Calculated properties

When Pd3Cu7 [C2/m] (+1.2% uniaxial strain along [001]) is calculated with DFT (PBEsol), the density of states within about 0.2 eV of the Fermi energy is 0.341 states/eV per atom, the energy difference ΔE with respect to the unstrained lattice is 1.030 meV per atom and the axial stress under uniaxial loading (tensile positive) is 2.042 GPa.
We ran r2SCAN meta-GGA on Ca2Pd2Sn3Pb [Cm] (on the lattice of Ca2Pd2Sn3Ge) and found that its calculated electronic band gap is 0.00 eV.
We ran PET-OMAD-S (machine-learned potential) on Cd₃Be₂STe₄ [Cm, no. 8] and found that its lowest zone-center optical phonon frequency (negative if imaginary) is 30.04 cm⁻¹.
In the lab, unstrained WS2 (3R, R3m) shows an optical gap of 2.07 eV. When 3R-WS₂ (+1.5% shear strain between [1-100] and [11-20]) is calculated with TASK, the calculated electronic band gap is 1.49 eV.
Experimentally, unstrained GeO2 (P42/mnm) has a volume of 9.21 Å³/atom (diffraction). We ran HSE06 hybrid DFT on GeO₂ [C2/m, no. 12] (+0.5% uniaxial strain along [001]) and found that its mean atomic volume is 21.9 Å3/atom.
We ran r²SCAN+D3(BJ) on C₂₂H₁₈B₂ [P2₁/c, no. 14] (at 8 GPa) and found that its electron effective mass is 1.24 m_0.
We ran DFT (PBEsol) on Ba3As2Sb [P-62m] and found that its K0 is 35 GPa.
We ran PET-OMat-S (machine-learned potential) on AgAlS₂ [P3m1, no. 156] (+1% uniaxial strain along [11-20]) (remark: doubtful: this method may have relaxed the cell to another structure than the given one) and found that its energy difference ΔE with respect to the unstrained lattice is -1.602 meV per atom and its axial stress under uniaxial loading (tensile positive) is 0.713 GPa.